Task: estimate the HSE06@PBE result for Ag2HfWO6 (C2).
Answer: calculated energy band gap 2.91 eV

Task: estimate the PW91 result for scheelite CaO4W (external pressure of 6 GPa).
Answer: calculated energy band gap 4.10 eV

Task: estimate the HSE06@PBE result for CdCl4Zn (C2/m, #12) ((100)-plane biaxial strain: +2.4%).
Answer: calculated energy band gap 4.74 eV

Q: What does PBE0@PBE give for gamma-CsI3Pb (Pnma, #62)?
A: The calculated energy band gap is 3.93 eV.

Q: What does DFT-PBEsol give for Ge3Se5Sn2 (C2/m, #12)?
A: The calculated energy band gap is 0.00 eV.
Experiment gives Sn0.40Ge0.60Se (Pnma) a band gap of 1.05 eV (nanostructure, diffuse reflectance).

Q: What does DFT-PBE give for Ag2AuMg (Fm-3m, #225)?
A: The calculated energy band gap is 0.00 eV.

Task: estimate the DFT-r2SCAN result for C40 TaSi2 (P6422) (-2.25% biaxial strain in the (11-20) plane).
Answer: calculated energy band gap 0.00 eV
Experimentally, unstrained TaSi2 (P6422) has a band gap of 0 eV (a metal, no gap).

Q: What does DFT-PBEsol give for Hf3N6NbTi2 (Amm2, #38) (uniaxially strained by +4.5% along [100], zero transverse strain)?
A: The calculated energy band gap is 0.00 eV.

Task: estimate the DFT-PBE result for β-AlGaO3 (C2/m, #12).
Answer: calculated energy band gap 3.15 eV
In the lab, AlGaO3 (alloy, R-3c) shows a band gap of 6.45 eV (film, XPS energy-loss onset).

Task: estimate the PBE0 result for AlO4V (P-421m, #113) (external pressure of 12 GPa).
Answer: calculated energy band gap 2.81 eV

Q: What does AM05 give for O6PbSrTi2 (P4/mmm, #123)?
A: The calculated energy band gap is 1.86 eV.
In the lab, Pb0.5Sr0.5TiO3 (alloy) shows an optical gap of 3.55 eV (film).

Task: estimate the GW (G₀W₀@PBE) result for MoSe4W (P-6m2, #187) (remark: doubtful).
Answer: calculated energy band gap 0.85 eV
In the lab, Mo0.5W0.5Se2 (monolayer, P63/mmc) shows an optical gap of 1.57 eV (monolayer, 300 K, photoluminescence).

Task: estimate the DFT-r2SCAN result for Na2O (Pn-3m, #224).
Answer: calculated energy band gap 1.05 eV

Q: What does DFT-PBE give for Al5PtW2 (P4/mmm, #123)?
A: The calculated energy band gap is 0.00 eV.

Q: What does DFT-PBEsol give for Li2O4W (Fd-3m, #227) ((001)-plane biaxial strain: +2.4%)?
A: The calculated energy band gap is 4.62 eV.
Experiment gives unstrained Li2O4W (R-3) an optical gap of 3.5 eV (indirect allowed Tauc fit, UV-Vis Kubelka-Munk Tauc plot).

Q: What does rev-vdW-DF2 give for MgGe3Cd2O6 (P4mm) (at 3 GPa)?
A: The calculated energy band gap is 0.91 eV.